Simulation summary

Crystal, Space group, Case, Method, Cell volume per atom [Å³ per atom], observed
disilicon dinitride oxide, "Cmc2_1, #36", at 10 gigapascals, PBE+D3, 10.8, Si2N2O (Cmc21) at ambient pressure: volume 11.81 Å³/atom (diffraction)
NbC, F-43m, at 10 GPa, PBEsol, 13.3, NbC (Fm-3m) at ambient pressure: volume 11.16 Å³/atom (diffraction)
ordered Mg0.5Zn0.5GeO3, "R3, #146", at 6 gigapascals, rigid-ion Morse (force field), 9.5, -
B5GaN4P2, "Cm, #8", at 1 gigapascals, PET-OMAD-S+D3(BJ) (machine-learned potential), 11.6, -